{"compound": "trigonal BiMgAtO6", "space_group": "P312", "method": "r2SCAN shifted to the HSE06 gap", "refractive index at long wavelengths": 2.50, "electronic permittivity": 6.25, "refractive index at 589 nm": 2.39, "birefringence at long wavelengths": 0.029, "birefringence at 589 nm": 0.246, "onset of direct absorption at 1 per μm [eV]": 1.22}
{"compound": "trigonal BiMgPaO6", "space_group": "P312", "method": "r2SCAN shifted to the HSE06 gap", "refractive index at long wavelengths": 2.11, "electronic permittivity": 4.46, "refractive index at 589 nm": 2.18, "birefringence at long wavelengths": 0.028, "birefringence at 589 nm": 0.030, "Abbe number": 21}
{"compound": "orthorhombic Li3CuSe2", "space_group": "Ibam", "method": "r2SCAN shifted to the HSE06 gap", "refractive index at long wavelengths": 2.17, "electronic permittivity": 4.70, "refractive index at 589 nm": 2.27, "birefringence at long wavelengths": 0.014, "birefringence at 589 nm": 0.008, "Abbe number": 16}
{"compound": "cubic ordered Na0.25Li0.75MgF3", "space_group": "Im-3", "method": "r2SCAN shifted to the HSE06 gap", "refractive index at long wavelengths": 1.37, "electronic permittivity": 1.88, "refractive index at 589 nm": 1.38, "Abbe number": 120, "onset of direct absorption at 1 per μm [eV]": 9.72, "calculated onset above band gap [eV]": 0.08}
{"compound": "Na2AgMgBr5", "space_group": "Cmc21", "method": "r2SCAN+rVV10 shifted to the HSE06 gap", "refractive index at long wavelengths": 1.82, "electronic permittivity": 3.32, "refractive index at 589 nm": 1.86, "birefringence at long wavelengths": 0.027, "birefringence at 589 nm": 0.030, "Abbe number": 31}
{"compound": "orthorhombic Lu2Te3", "space_group": "Fddd", "method": "r2SCAN shifted to the HSE06 gap + spin-orbit coupling", "refractive index at long wavelengths": 2.95, "electronic permittivity": 8.67, "refractive index at 589 nm": 3.75, "birefringence at long wavelengths": 0.011, "birefringence at 589 nm": 0.015, "onset of direct absorption at 1 per μm [eV]": 1.90}
{"compound": "triclinic C7H14N4O5S", "space_group": "P1", "method": "r2SCAN+rVV10 shifted to the HSE06 gap", "refractive index at long wavelengths": 1.71, "electronic permittivity": 2.94, "refractive index at 589 nm": 1.74, "birefringence at long wavelengths": 0.215, "birefringence at 589 nm": 0.241, "Abbe number": 36}
{"compound": "tetragonal Ba4OF6", "space_group": "P42/nmc", "method": "r2SCAN shifted to the HSE06 gap", "refractive index at long wavelengths": 1.56, "electronic permittivity": 2.43, "refractive index at 589 nm": 1.57, "birefringence at long wavelengths": 0.005, "birefringence at 589 nm": 0.005, "Abbe number": 57}
{"compound": "orthorhombic Y3ONTe2", "space_group": "Pnma", "method": "r2SCAN shifted to the HSE06 gap", "refractive index at long wavelengths": 2.67, "electronic permittivity": 7.11, "refractive index at 589 nm": 3.11, "birefringence at long wavelengths": 0.100, "birefringence at 589 nm": 0.683, "onset of direct absorption at 1 per μm [eV]": 2.04}
{"compound": "PdF2", "space_group": "Pbca", "method": "r2SCAN shifted to the HSE06 gap", "refractive index at long wavelengths": 2.06, "electronic permittivity": 4.24, "refractive index at 589 nm": 2.25, "birefringence at long wavelengths": 0.381, "birefringence at 589 nm": 0.455, "onset of direct absorption at 1 per μm [eV]": 2.74}
{"compound": "GdAgS2", "space_group": "P41212", "method": "r2SCAN shifted to the HSE06 gap", "refractive index at long wavelengths": 2.50, "electronic permittivity": 6.23, "refractive index at 589 nm": 2.67, "birefringence at long wavelengths": 0.041, "birefringence at 589 nm": 0.049, "Abbe number": 10}
{"compound": "Ge3O4", "space_group": "Pbam", "method": "r2SCAN shifted to the HSE06 gap", "refractive index at long wavelengths": 2.22, "electronic permittivity": 4.91, "refractive index at 589 nm": 2.35, "birefringence at long wavelengths": 0.305, "birefringence at 589 nm": 0.470, "onset of direct absorption at 1 per μm [eV]": 2.62}
{"compound": "Rb2InBr5", "space_group": "I4mm", "method": "r2SCAN+rVV10 shifted to the HSE06 gap", "refractive index at long wavelengths": 1.75, "electronic permittivity": 3.06, "refractive index at 589 nm": 1.79, "birefringence at long wavelengths": 0.064, "birefringence at 589 nm": 0.077, "Abbe number": 22}
{"compound": "BaB2S4", "space_group": "Cccm", "method": "r2SCAN shifted to the HSE06 gap", "refractive index at long wavelengths": 2.13, "electronic permittivity": 4.53, "refractive index at 589 nm": 2.19, "birefringence at long wavelengths": 0.102, "birefringence at 589 nm": 0.113, "Abbe number": 26}
{"compound": "triclinic C13H12N2O5", "space_group": "P-1", "method": "r2SCAN+rVV10 shifted to the HSE06 gap", "refractive index at long wavelengths": 1.85, "electronic permittivity": 3.42, "refractive index at 589 nm": 2.02, "birefringence at long wavelengths": 0.446, "birefringence at 589 nm": 0.680, "onset of direct absorption at 1 per μm [eV]": 2.26}
{"compound": "orthorhombic Li5SbS3I2", "space_group": "Pnnm", "method": "r2SCAN shifted to the HSE06 gap", "refractive index at long wavelengths": 2.07, "electronic permittivity": 4.27, "refractive index at 589 nm": 2.15, "birefringence at long wavelengths": 0.074, "birefringence at 589 nm": 0.089, "Abbe number": 17}
{"compound": "monoclinic SrGeI4", "space_group": "C2/m", "method": "r2SCAN+rVV10 shifted to the HSE06 gap", "refractive index at long wavelengths": 2.28, "electronic permittivity": 5.21, "refractive index at 589 nm": 2.44, "birefringence at long wavelengths": 0.085, "birefringence at 589 nm": 0.119, "Abbe number": 10}
{"compound": "monoclinic Sb3O4Cl", "space_group": "P2/c", "method": "r2SCAN shifted to the HSE06 gap", "refractive index at long wavelengths": 2.16, "electronic permittivity": 4.65, "refractive index at 589 nm": 2.24, "birefringence at long wavelengths": 0.039, "birefringence at 589 nm": 0.039, "Abbe number": 19}
{"compound": "tetragonal SrLaCu2AmO6", "space_group": "I4mm", "method": "r2SCAN shifted to the HSE06 gap", "refractive index at long wavelengths": 2.43, "electronic permittivity": 5.92, "refractive index at 589 nm": 2.74, "birefringence at long wavelengths": 0.467, "birefringence at 589 nm": 0.778, "onset of direct absorption at 1 per μm [eV]": 2.47}
{"compound": "Cs2YbP2O7", "space_group": "Cm", "method": "r2SCAN shifted to the HSE06 gap", "refractive index at long wavelengths": 1.68, "electronic permittivity": 2.81, "refractive index at 589 nm": 1.72, "birefringence at long wavelengths": 0.025, "birefringence at 589 nm": 0.027, "onset of direct absorption at 1 per μm [eV]": 2.49}
{"compound": "orthorhombic Ho3GaS6", "space_group": "Cmc21", "method": "r2SCAN shifted to the HSE06 gap", "refractive index at long wavelengths": 2.43, "electronic permittivity": 5.90, "refractive index at 589 nm": 2.55, "birefringence at long wavelengths": 0.051, "birefringence at 589 nm": 0.059, "Abbe number": 15}
{"compound": "rhombohedral Sn3(PO4)F3", "space_group": "R3", "method": "r2SCAN shifted to the HSE06 gap", "refractive index at long wavelengths": 1.84, "electronic permittivity": 3.38, "refractive index at 589 nm": 1.89, "birefringence at long wavelengths": 0.006, "birefringence at 589 nm": 0.012, "Abbe number": 23, "measured": "size of the birefringence 0.027 (at 546 nm, polarizing microscope with Berek compensator)"}
{"compound": "tetragonal HgCdSnSe4", "space_group": "I-4", "method": "r2SCAN+rVV10 shifted to the HSE06 gap", "refractive index at long wavelengths": 2.82, "electronic permittivity": 7.94, "refractive index at 589 nm": 3.12, "birefringence at long wavelengths": 0.005, "birefringence at 589 nm": 0.062, "onset of direct absorption at 1 per μm [eV]": 1.32}
{"compound": "CsKPbO3", "space_group": "C2/c", "method": "r2SCAN shifted to the HSE06 gap", "refractive index at long wavelengths": 1.88, "electronic permittivity": 3.53, "refractive index at 589 nm": 1.95, "birefringence at long wavelengths": 0.094, "birefringence at 589 nm": 0.110, "Abbe number": 13}
{"compound": "monoclinic C18H12N2O2Pt", "space_group": "P21/c", "method": "r2SCAN+rVV10 shifted to the HSE06 gap", "refractive index at long wavelengths": 2.06, "electronic permittivity": 4.24, "refractive index at 589 nm": 2.31, "birefringence at long wavelengths": 0.240, "birefringence at 589 nm": 0.082, "onset of direct absorption at 1 per μm [eV]": 2.41}
{"compound": "monoclinic CeSnBr6", "space_group": "C2/m", "method": "r2SCAN+rVV10 shifted to the HSE06 gap", "refractive index at long wavelengths": 2.35, "electronic permittivity": 5.53, "refractive index at 589 nm": 2.26, "birefringence at long wavelengths": 0.456, "birefringence at 589 nm": 0.782, "onset of direct absorption at 1 per μm [eV]": 1.66}
{"compound": "orthorhombic FeSeO4", "space_group": "Pnma", "method": "r2SCAN+U shifted to the HSE06 gap", "refractive index at long wavelengths": 1.85, "electronic permittivity": 3.41, "refractive index at 589 nm": 1.88, "birefringence at long wavelengths": 0.022, "birefringence at 589 nm": 0.022, "onset of direct absorption at 1 per μm [eV]": 3.66}
{"compound": "tetragonal MgSe", "space_group": "P42/mnm", "method": "r2SCAN+rVV10 shifted to the HSE06 gap", "refractive index at long wavelengths": 2.05, "electronic permittivity": 4.20, "refractive index at 589 nm": 2.13, "birefringence at long wavelengths": 0.001, "birefringence at 589 nm": 0.002, "Abbe number": 19, "measured": "MgSe (phase not stated): refractive index 2.44 (at 589 nm); MgSe (rock-salt, Fm-3m): electronic permittivity 5.95"}
{"compound": "Rb2NpW3O12", "space_group": "R-3m", "method": "r2SCAN shifted to the HSE06 gap", "refractive index at long wavelengths": 2.15, "electronic permittivity": 4.62, "refractive index at 589 nm": 2.31, "birefringence at long wavelengths": 0.146, "birefringence at 589 nm": 0.242, "onset of direct absorption at 1 per μm [eV]": 2.49}
{"compound": "monoclinic Bi2RuO6", "space_group": "C2/m", "method": "r2SCAN shifted to the HSE06 gap", "refractive index at long wavelengths": 3.23, "electronic permittivity": 10.5, "birefringence at long wavelengths": 0.910, "birefringence at 589 nm": 0.433, "onset of direct absorption at 1 per μm [eV]": 1.43, "calculated onset above band gap [eV]": 0.06}
{"compound": "orthorhombic BaMg2O3", "space_group": "Immm", "method": "r2SCAN shifted to the HSE06 gap", "refractive index at long wavelengths": 1.83, "electronic permittivity": 3.35, "refractive index at 589 nm": 1.86, "birefringence at long wavelengths": 0.034, "birefringence at 589 nm": 0.037, "Abbe number": 43}
{"compound": "orthorhombic CsTl2AgCl4", "space_group": "Cmcm", "method": "r2SCAN+rVV10 shifted to the HSE06 gap", "refractive index at long wavelengths": 1.91, "electronic permittivity": 3.64, "refractive index at 589 nm": 1.97, "birefringence at long wavelengths": 0.004, "birefringence at 589 nm": 0.000, "Abbe number": 21}